Compound & Symmetry & System & experiment & Functional & E$_{f}$ [eV/atom] \\
\hline
Ga7SbSe20 & Cm & - & - & rev-vdW-DF2 & -0.33 \\
CaLuIr4 & F-43m & - & - & r2SCAN & -0.70 \\
PtTe$_{2}$ (platinum ditelluride) & R$\bar{3}$m & spin polarisation off & PtTe2 (P-3m1): formation enthalpy -81 kJ/mol (powder, 298.15 K, calorimetry) & r2SCAN+D4 & -0.41 \\
Rh$_{3}$Sn$_{4}$ & Pnma & - & - & r2SCAN & -0.38 \\
BaCdSiSe$_{4}$ & Ama2 & - & - & HSE06 & -1.17 \\
VNi$_{27}$Si$_{26}$ & Pm$\bar{3}$m & - & - & r2SCAN & -0.26 \\
FePd$_{15}$Se$_{32}$ & P$\bar{1}$ & - & - & r2SCAN & -0.30 \\
ErCuS2 & Pnma & - & - & r2SCAN+rVV10 & -1.62 \\
LaIr$_{5}$ & P6/mmm & - & - & r2SCAN & -0.31 \\
Ba$_{2}$La(CO$_{3}$)$_{3}$F & P2$_{1}$/m & - & - & r2SCAN & -2.64 \\
ZnMoN$_{2}$ & P6$_{3}$mc & - & - & r2SCANh & -0.42 \\
Ni (nickel) & Fm$\bar{3}$m & - & - & r2SCAN & 0.00 \\
Sc$_{5}$CO$_{5}$ & C2/m & - & - & r2SCAN & -3.09 \\
Nb$_{15}$PtC$_{8}$ & Cm & - & - & r2SCAN & -0.52 \\
Y$_{2}$GaSe & Cmcm & - & - & r2SCAN & -1.44 \\
CaPdZn & Pnma & - & - & r2SCAN & -0.65 \\
YbHf$_{15}$Ge$_{16}$ & Cm & spin polarisation off & - & r2SCAN & -0.69 \\
YZrGa & P63/mmc & - & - & r2SCAN & -0.40 \\
Li$_{2}$FeScO$_{4}$ & Imma & - & - & r2SCAN+U & -2.59 \\
Fe4Al3 & R-3m & - & - & r2SCAN & -0.19 \\
La$_{4}$Ir$_{2}$Br & R$\bar{3}$m & - & - & r2SCAN+rVV10 & -1.03 \\
HgCdTeSe & R3m & - & - & HSE06+D3 & -0.40 \\
Rb4SCl2 & I41/amd & - & - & r2SCAN+rVV10 & -1.79 \\
V8GaC4 & P-3m1 & - & - & r2SCAN & -0.53 \\
CaH(BH$_{4}$) & Pmn2$_{1}$ & - & - & r2SCAN & -0.44 \\
HgBe2Se3 & Fdd2 & - & - & r2SCAN+rVV10 & -0.66 \\
alpha-molybdenum monoboride & - & - & formation enthalpy -103.9 kJ/mol (powder, 298 K) & r2SCAN & -0.53 \\
minium (trilead tetraoxide) & - & - & formation enthalpy -718.4 kJ/mol (298.15 K) & r2SCAN & -1.17 \\
TbGaI & P-3m1 & - & - & r2SCAN+D4 & -1.24 \\
Ir$_{7}$MoN$_{16}$ & P1 & - & - & HSEsol & 0.22 \\
BaIn$_{2}$Te$_{2}$Se$_{2}$ & F222 & - & - & r2SCAN+rVV10 & -1.06 \\
BiCd$_{4}$O(BO$_{3}$)$_{3}$ & Cm & - & - & r2SCAN+rVV10 & -1.91 \\